First-principles data

Crystal; Symmetry; Case; expt.; Functional; Remark; Result
monoclinic AuCuTeSe3; No. 11; free carriers (electrons); -; r2SCAN+SOC; The undoped crystal's own electrons and holes change the coefficient by 10 μV/K or more up to 10¹⁹ per cm³ at 300 K, up to 10²⁰ at 600 K and up to 10²⁰ at 900 K, and the second set's often at heavier doping and lower temperature too. Those values hang on the gap, and on giving electrons and holes the same relaxation time. r2SCAN usually makes a gap too narrow. HSE06 gives these bands a gap of 0.37 eV; "highest power factor over relaxation time (600 K) 11 ×10¹⁰ W/(m K² s); highest power factor over relaxation time (900 K) 20 ×10¹⁰ W/(m K² s)"
CaIrIn3Ga; Pmma; -; -; r²SCAN; -; "quadrupole coupling size (Ir) 53.1 MHz; highest NQR line (Ir) 28.6 MHz"
monoclinic HgCs2I2Br2; No. 11; -; -; r2SCAN+rVV10; -; "field gradient Vzz (Hg) -10.1 ×10²¹ V/m²; field gradient's asymmetry (Hg) 0.63; quadrupole coupling size (Hg) 94.4 MHz; highest NQR line (Hg) 50.2 MHz"
Zr2AuZn; Amm2; -; -; r²SCAN; -; "field gradient Vzz (Au) 35.0 ×10²¹ V/m²; field gradient's asymmetry (Au) 0.18; quadrupole coupling size (Au) 463 MHz; highest NQR line (Au) 233 MHz"
hexagonal Cs2Mo3O12Se; No. 173; -; -; r²SCAN; -; "rms displacement along one axis at 0 K (Cs) 0.052 Å; rms displacement along one axis at 0 K (Mo) 0.035 Å; rms displacement along one axis at 0 K (Se) 0.039 Å; rms displacement along one axis at 0 K (O) 0.062 Å"
Na5Y4Si4O16F; I-4; -; -; r²SCAN; -; "refractive indices for light polarised (across c) 1.718; refractive indices for light polarised (along c) 1.732"
Ba2PdAuAl6; R-3m; -; -; r²SCAN; -; "quadrupole coupling size (Pd) 20.6 MHz; highest NQR line (Pd) 6.18 MHz; field gradient Vzz (Au) -1.94 ×10²¹ V/m²; field gradient's asymmetry (Au) 0.00; quadrupole coupling size (Au) 25.7 MHz; highest NQR line (Au) 12.8 MHz"
rhombohedral AuCs3Te2; No. 167; -; -; r2SCAN+rVV10; -; "field gradient Vzz (Au) -50.5 ×10²¹ V/m²; field gradient's asymmetry (Au) 0.00"
tetragonal ThOSe; No. 129; on the r2SCAN structure; band gap 1.65 eV (single crystal, single-crystal optical absorption); G0W0@PBE; -; calculated least direct gap 1.90 eV
rhombohedral Al10ZnO16; No. 160; Zn_Al, site 3a at 0 0 0.62, in the growth that favours it most; -; r2SCAN with HSE06 band edges; further charges may be stable; formation energy with Fermi level at valence band top (charge +1) 2.01 eV
rhombohedral IrLa2Te; No. 166; -; -; r2SCAN+rVV10; -; "quadrupole coupling size (Ir) 181 MHz; highest NQR line (Ir) 90.7 MHz"
monoclinic Np2CeLi3S6; No. 12; -; -; r²SCAN; -; "mean Bader basin volume (Li) 4.1 Å³; mean Bader basin volume (Ce) 20.0 Å³; mean Bader basin volume (Np) 20.6 Å³; mean Bader basin volume (S) 31.7 Å³"
Mg2RuH4; Cmcm; at 300 K; -; r²SCAN; -; median lifetime (heat carriers) 7.7 ps
cubic AlCoRh2; No. 225; -; -; r²SCAN; -; "energy above hull 37 meV/atom; states at Fermi level 0.41 per eV per atom; unenhanced Sommerfeld coefficient 3.88 mJ/(mol K²)"
monoclinic AuZnF6; No. 14; -; -; r²SCAN; -; "quadrupole coupling size (Au) 303 MHz; highest NQR line (Au) 152 MHz"
orthorhombic In3Au2AgY2Ba; No. 38; -; -; r²SCAN; -; "field gradient Vzz (Au) 24.3 ×10²¹ V/m²; field gradient's asymmetry (Au) 0.28; quadrupole coupling size (Au) 322 MHz; highest NQR line (Au) 163 MHz"
BaTe3(001) on top of c-BN(100); -; -; -; r2SCAN+rVV10; -; shortest distance across 2.34 Å
rhombohedral GdLaN2; No. 166; -; -; r2SCAN+SOC; -; "orbital moments (spins along c, Gd) 0.011 μB; orbital moments (spins along a, Gd) 0.010 μB"
PbS(110) deposited on Gd2Ti2O7(110); -; -; -; r2SCAN+rVV10 with HSE06 band edges; "4f levels left out; this method missed its lab check"; conduction offset (film less substrate) -1.28 eV
hexagonal Sn2PdSc6; No. 189; -; -; r²SCAN; -; "spin wave stiffness 823 meV Å²; exchange stiffness 6.4 pJ/m"
Cs2KU2S7; Cmcm; -; -; r2SCAN+rVV10; -; energy of formation -1.55 eV per atom
hexagonal MoV4S8; No. 194; -; -; r²SCAN; -; "rms displacement at 298 K (V, c) 0.066 Å; rms displacement at 298 K (V, perpendicular to c) 0.063 Å; rms displacement at 298 K (Mo, c) 0.060 Å; rms displacement at 298 K (Mo, perpendicular to c) 0.068 Å; rms displacement at 298 K (S, c) 0.071 Å; rms displacement at 298 K (S, perpendicular to c) 0.071 Å"
CsRbBiF6; P-31c; -; -; r2SCAN shifted to the HSE06 gap; -; "birefringence at long wavelengths 0.026; birefringence at 589 nm 0.018; onset of direct absorption at 1 per μm 1.59 eV"
rhombohedral ScKO2; No. 166; K_Sc, in the growth that favours it most; -; r2SCAN with HSE06 band edges; further charges may be stable; "formation energy with Fermi level at valence band top (charge -1) 4.19 eV; formation energy with Fermi level at valence band top (charge -2) 5.88 eV"
monoclinic Fe2HgRbCl8; No. 12; -; -; r2SCAN+U+rVV10 shifted to the HSE06 gap; -; "direct absorption at 589 nm 7.3 per μm; efficiency of an ideal solar cell 0.5 μm thick by direct absorption 15.4 %"
MoPt2Au; P4/mmm; -; -; r²SCAN; -; "field gradient Vzz (Mo) 0.62 ×10²¹ V/m²; quadrupole coupling size (Mo) 0.328 MHz; highest NQR line (Mo) 0.099 MHz; field gradient Vzz (Pt) 3.10 ×10²¹ V/m²; field gradient's asymmetry (Pt) 0.00"
cubic IrEuKH6; No. 216; at 300 K; -; r²SCAN; -; "four phonon percent of heat carrying phonons scattering 29; tunnelling percent of conductivity 1"
RhPtIn2; P4/mmm; -; -; r²SCAN; -; "field gradient Vzz (Pt) 12.3 ×10²¹ V/m²; field gradient's asymmetry (Pt) 0.00"
tetragonal MoWPuNaO8; No. 82; -; -; HSE06; -; calculated band gap 2.62 eV
orthorhombic AgBa2Sb; No. 38; 121Sb Mössbauer spectroscopy; -; r2SCAN+rVV10; -; field gradient's asymmetry (Sb) 0.17
monoclinic GaLa2N3; No. 15; N_Ga; -; r2SCAN with HSE06 band edges; further charges may be stable; "unpaired electrons (charge +3) 1; unpaired electrons (charge -3) 1"
triclinic VSc2CaO6; No. 1; -; -; r2SCAN+U; -; "rms displacement along one axis at 0 K (Ca) 0.048 Å; rms displacement along one axis at 0 K (Sc) 0.041 Å; rms displacement along one axis at 0 K (V) 0.038 Å; rms displacement along one axis at 0 K (O) 0.055 Å"